Simulation summary

Compound  Space group  System  Theory  Result  expt.
Cu3VO4  I-42m  -  DD-RSH-CAM with spin-orbit coupling  calculated band gap 2.37 eV  optical gap = 1.17 eV (roughly, at an unstated temperature, by diffuse reflectance, on a powder)
Hf₃Ni₃Sb₄  I-43d, no. 220  compare: mixture  PBEsol against the same mixture  energy in PBEsol above the mixture of its competing phases -11 meV per atom  -
TiMnAs  P-62m, no. 189  -  PBE  largest atomic moment 1.72 μB; magnetisation 0.09 T; size of the spin polarisation at Fermi level 22 %; lead of parallel spins over the best other order -65 meV per magnetic atom  -
MoSeCl₃  C2/c, no. 15  -  r2SCAN+rVV10  density 3.85 g/cm³; energy above competing phases -6 meV/atom; cohesive energy 3.55 eV/atom  -
Cs₅AuTe₂  P6₃/mmc, no. 194  -  PBE  net moment 0.00 μB/atom  -
KCu₂F₅  C2/c, no. 15  -  r2SCAN  energy of formation -2.15 eV/atom  -
AgAl(SO₄)₂  C2/m, no. 12  -  AFQMC on cohesion (against r2SCAN)  correction by AFQMC to the cohesive energy -0.06 eV per atom  -
KTiTe₂  R3m, no. 160  -  r2SCAN linear response  magnon bandwidth by linear response 580 meV; Curie-Weiss temperature by linear response 649 K; mean-field Néel temperature by linear response 651 K  -